Computed values

MACE-MPA-0 (machine-learned potential) predicts that cubic Ba2ZrRuO6 (Fm-3m) has a volume of 14.3 Å³ per atom.

GGA-PBEsol predicts that monoclinic Mg2ZnO3 (C2/m) (ε_biax = -2% in the (001) plane) has a lowest optical phonon at the zone centre (negative if imaginary) of 144.6 cm⁻¹, a mean electronic relative permittivity of 3.736 and a long-wavelength refractive index (mean over directions) of 1.933.

PBE+D3(BJ) gives CdBiO2Cl (P21/m) (+1% uniaxial strain along [001]) a mean electron mass of 0.67 electron masses.

In the lab, unstrained Na2In2GeS6 (Cc) shows a volume of 25.07 Å³/atom (293 K, diffraction). GGA-PBEsol gives monoclinic Na2In2GeS6 (Cc) (+0.8% uniaxial deformation along [001]) a volume of 25.3 Å³ per atom.